Simulation summary

Q: What does r2SCAN meta-GGA give for ordered W0.5Mo0.5SeS [Pmma]?
A: The electron-phonon coupling strength calculated with r2SCAN for 0.05 added electrons per atom is 0.31, the α²F-weighted log-average phonon energy from r2SCAN with 0.05 excess electrons per atom is 19.2 meV, the superconducting Tc from an anisotropic r2SCAN calculation with 0.05 extra electrons/atom is 0.1 K and the SC transition temperature (r2SCAN, electron-doped, 0.05 e⁻/atom) is 0.1 K.

Task: estimate the DFT (PBEsol) result for the (211) surface of Ca8Pd7Ag [Pm-3m].
Answer: surface formation energy 0.84 J m⁻²

Task: estimate the GW (G0W0 from r2SCAN) result for BSO4F [P3].
Answer: calculated E_gap 11.32 eV

Task: estimate the perturbation theory (r2SCAN) result for Ag2InGaTe4 [I-4] (temperature: 900, bands: hse06, carriers: electrons, doping: 19).
Answer: electronic dielectric constant supplied to AMSET 9.8

As measured, GeO2 (P3221) has a band gap of 6.6 eV (hexagonal, quartz type) and a density of 4.2797 g/cm³ (α-quartz type, 299 K, X-ray density).
Task: estimate the HSE06 hybrid DFT result for α-quartz GeO2 [P3221].
Answer: calculated minimum direct energy gap 5.58 eV, bandgap calculated with spin–orbit coupling (SOC) 5.48 eV, density 4.11 g/cm^3 and energy relative to competing phases 11 meV per atom

In the lab, YSi2 (P6/mmm) shows a volume of 17.71 Å³/atom (diffraction).
Task: estimate the r2SCAN meta-GGA result for YSi2 [Cmmm].
Answer: volume per atom 19.3 Å3/atom

In experiments on Ba2WO5 (Pnma), the band gap is 3.9 eV (powder, UV-vis diffuse reflectance).
Task: estimate the DD-RSH-CAM with spin-orbit coupling result for Ba2WO5 [P4mm].
Answer: calculated E_gap 6.10 eV

Task: estimate the r2SCAN meta-GGA result for NbSe2 [P63/mmc].
Answer: ratio of the two largest principal plasma energies (smaller/larger) 1, solar absorptivity of a planar surface 65 %, plasmonic figure of merit −ε′/ε″ at 1064 nm 0.00, reflectivity R(λ = 1064 nm) 21 % and 1064 nm reflectivity contrast between light polarizations 2 points